Computed values

According to HSE06 hybrid DFT, InGa3PSb3 (space group Pmm2, no. 25) (remark: doubtful) has a theoretical smallest direct gap of 0.290 eV.
According to rev-vdW-DF2, selenium (space group C2/c, no. 15) ((001) biaxial strain, ε = -0.5%) has an electron band mass of 0.61 m_e.
According to PBEsol+SOC, MnCo3Al2 (space group P-3m1, no. 164) has a magnetic moment per atom of 0.68 μ_B/atom.
According to HSE06+D3, laughing gas (space group Pnma, no. 62) (at p = 8 GPa) has a theoretical Eg of 7.18 eV.
According to HSE06 hybrid DFT, cubic calcium metasilicate perovskite (space group Pm-3m, no. 221) has a theoretical Eg of 5.83 eV.
At the PBEsol+DMFT level, WNi4Al3 (space group I4/mmm) shows a largest lasting magnetic moment of any d shell in the paramagnetic regime of 0.039 μB, a largest instantaneous d-shell magnetic moment of 0.989 μB and a quasiparticle mass enhancement of 1.165.
According to PBE0, CuIrSnSe4 (space group Imma, no. 74) has a theoretical Eg of 1.60 eV.
According to PET-OMat-S (machine-learned potential), VSnGe (space group P3112, no. 151) has a min. optical phonon freq. at Γ (imag. as negative) of 83.17 1/cm.
According to PBEsol+SOC, CaNiO2 (space group P4/mmm, no. 123) has a largest single-site spin moment (m_max) of 1.322 μB and a largest magnitude of the atomic orbital moment μL of 0.166 μB.
According to AM05, ZrTa2Fe3 (space group P4/mmm, no. 123) ((001) biaxial strain, ε = +2.4%) has a theoretical Eg of 0.00 eV.
According to SCAN0, Sr3Mg2Ag2Bi4 (space group P-3m1) (+2.4% biaxial strain in the (0001) plane, other dimensions held) has a theoretical Eg of 0.60 eV.
At the rev-vdW-DF2 level, PbSiP2 (space group P3m1, no. 156) ((0001) biaxial strain, ε = -1.5%) shows a volume per atom of 25.5 A^3/atom.
According to SCAN, RuPd5 (space group C2/m, no. 12) (+1.6% [100] uniaxial strain) has a theoretical Eg of 0.00 eV.
At the OFR2 level, Hg2Ga3AlIn2 (space group Immm) shows an E_form of 0.10 eV per atom.
At the r2SCAN+rVV10 level, sulphur trioxide (space group P-421c, no. 114) (at p = 1 GPa) shows an electron band mass of 0.74 m_e.
According to r2SCAN meta-GGA, TaPd2In (space group P4/mmm, no. 123) (remark: doubtful: the cell is unstable against strain in DFT) has a single-crystal elastic constant C11 of 146.2 GPa, a single-crystal elastic constant C12 of 162.4 GPa, a single-crystal elastic constant C13 of 131.8 GPa, a single-crystal elastic constant C33 of 175.3 GPa and a single-crystal elastic constant C44 of 41.72 GPa.
According to rev-vdW-DF2, AgInS (space group Ima2, no. 46) (remark: doubtful: it relaxed to a cell whose proportions differ from the given one's by over 8%) has a volume per atom of 26.2 A^3/atom.
At the B1WC level, BaAu2HfSe4 (space group I222, no. 23) shows a theoretical Eg of 2.12 eV.
According to PET-OMAD-S (machine-learned potential), HfBi (space group P213, no. 198) has a longitudinal wave velocity of the polycrystalline aggregate of 3.229 km s⁻¹, a transverse sound velocity vt of the polycrystalline aggregate of 1.540 km s⁻¹ and a Debye temperature ΘD from the average sound velocity of 180.4 K.
According to OFR2, CoTeO (space group P4/nmm, no. 129) has a density of states N(E) averaged over approximately EF ± 0.4 eV of 0.569 states/eV per atom.
At the G0W0+BSE level, mercury(II) chloride (space group Pnma, no. 62) ((100) biaxial strain, ε = +4.5%) shows a binding energy of the lowest Q = 0 exciton of 1.158 eV and a refractive index at 589 nm including excitonic effects of 1.869. Experiment gives unstrained HgCl2 (Pnma) a refractive index of 1.859 (at 589 nm, 298 K).
According to r2SCAN+rVV10, MnIrO4 (space group P2/m, no. 10) ((100) biaxial strain, ε∥ = +2%, ε⊥ = 0) (remark: doubtful) has a mean nearest-neighbour distance of 1.951 Å, a d_min(Mn–first shell) of 1.927 Å and a longest Mn–neighbour distance in the first coordination sphere of 1.961 Å.
At the DFT-LDA level, NaBrF2 (space group R-3m, no. 166) shows a theoretical smallest direct gap of 1.460 eV.
According to DFT (PBEsol), ZrOsCoGa (space group F-43m, no. 216) has an E_form of -0.36 eV per atom.
At the PET-OMat-S (machine-learned potential) level, FePd4Pt4 (space group C2/m) shows a bulk modulus of 138 GPa.
At the MACE-MPA-0 (machine-learned potential) level, SrHOBr (space group P63mc) (remark: without LO-TO splitting) shows a highest optical phonon frequency at Γ of 3600 1/cm.
According to SCAN, ZnPb4Se4Te (space group I4mm, no. 107) has a theoretical smallest direct gap of 0.754 eV.
At the HSE06+D3 level, tungsten diselenide (space group P-6m2, no. 187) ((0001) biaxial strain, ε = -1.5%) (remark: doubtful) shows a directionally averaged hole effective mass (harmonic mean) of 0.555 m_e. Experiment gives WSe2 (1H monolayer, P63/mmc) a hole mass of 0.4 m_e (monolayer, doped, scanning SET compressibility).
At the AM05 level, CsK2Cl3 (space group P-3m1) shows a volume per atom of 35.6 A^3/atom.
At the HSE06 hybrid DFT level, Ga2PtNiN (space group P4/mmm) (at 10 GPa) shows a density of states N(E) averaged over approximately EF ± 0.2 eV of 0.300 states/eV per atom, an isotropic shear modulus μ (Hill approximation) of 33.05 GPa, a Hill Young's modulus EH of 94.40 GPa, a single-crystal elastic constant C11 of 244.4 GPa, a single-crystal elastic constant C12 of 223.2 GPa and a single-crystal elastic constant C13 of 149.9 GPa.
According to SevenNet-l3i5 (machine-learned potential), Pt3Cu5 (space group P4mm, no. 99) has a volume per atom of 13.4 A^3/atom.
According to r2SCAN meta-GGA, ordered TiP0.5Sb0.5 (space group P63/mmc, no. 194) (+2% [11-20] uniaxial strain) has a density of states N(E) averaged over approximately EF ± 0.2 eV of 0.372 states/eV per atom, a ΔE vs. the undeformed cell of 3.212 meV/atom and a stress along the uniaxial loading direction (positive for tension) of 2.938 GPa.